When Au4 In1 Y1 (space group F-43m, No. 216) is calculated with LDA (remark: doubtful), the volume is 19.4 Å³ per atom. We ran GGA-PBEsol on Ge1 O8 Si1 Ti2 (space group Immm, No. 71) and found that its volume is 9.5 Å³ per atom. Experiment gives MoCo3 (P63/mmc) a formation enthalpy of -21.2 kJ/mol, or -0.05493 eV/atom (298 K, solid-electrolyte emf data). When D019 MoCo3 is calculated with r²SCAN (remark: doubtful: it includes the strain energy of another functional's geometry), the formation energy is 0.11 eV per atom. When Sc2 Se1 Te2 (space group R-3m, No. 166) is calculated with PBE+D3(BJ), the lattice constant a is 3.931 Å, the lattice constant c is 29.05 Å, the density is 5.436 g/cm³, the mean distance to the nearest neighbour is 2.816 Å and the mean spacing of the layers is 9.683 Å.